Computed values

[PBEsol] NbSi8TaW2 in Cmmm, no. 65, 50% unlike-species pairs, Cmmm ordering: density = 8.609 g/cm³, avg. NN distance rNN = 2.630 angstrom, unit-cell edge length a = 4.577 angstrom, cell length b = 7.984 angstrom, length of lattice vector c = 18.29 angstrom
[PBE] CFe2Hf in Fm-3m, no. 225 (remark: doubtful): density of states within about 0.2 eV of the Fermi energy = 0.095 states/eV per atom
[SevenNet-0 (machine-learned potential)] Br12Cs4GeSn in R-3m, no. 166: isotropic shear modulus μ (Hill approximation) = 2.63 GPa, Young's modulus (Voigt–Reuss–Hill average) = 7.08 GPa, C11 = 11.50 GPa, C12 = 5.93 GPa, C13 = 5.46 GPa, C33 = 11.80 GPa
[PBE] BaO2STi in Pm, no. 6, uniaxial [010] strain of -2.4%: distance from oxygen to the furthest atom in its first coordination sphere = 1.936 angstrom, mean lateral strain ε_lat = 1.122 %
[GFN1-xTB (tight binding)] Ag7Li in Fm-3m, no. 225, sheared by +1.5% between the [001] and [110] axes: strain energy = 0.302 meV/atom, shear component of the stress tensor = 0.398 GPa
[PET-OMat-S+D3(BJ) (machine-learned potential)] W4S3Se5 in Cm, -3% uniaxial strain along [010]: strain energy = 11.23 meV/atom, stress along the uniaxial loading direction (positive for tension) = -6.503 GPa
[r2SCAN] MgZn4S5 in R3m, +1.5% biaxial strain in the (0001) plane (remark: without LO-TO splitting): ω_max(Γ) = 391 cm^-1
[PBE] 4H-SiC in P63mc, +4.5% biaxial strain in the (0001) plane (remark: without LO-TO splitting): ω_max(Γ) = 859 cm^-1 [experimental value: unstrained SiC (3-layer polytype, F-43m): highest zone-centre phonon = 795 cm⁻¹ (Raman)]